## In₂Pd₃Zr in P-3m1
r2SCAN results
volume: 18 Å³/atom

## beta-YF₃
HSE06 results
volume: 12 Å³/atom
measured: volume = 11.96 Å³/atom (diffraction)

## Pd₅B₂ in C2/c
r2SCAN results
volume: 12 Å³/atom
measured: volume = 12.26 Å³/atom (diffraction)

## SnAg₂Tl₂Te₄ in P2/c
r2SCAN results
volume: 32 Å³/atom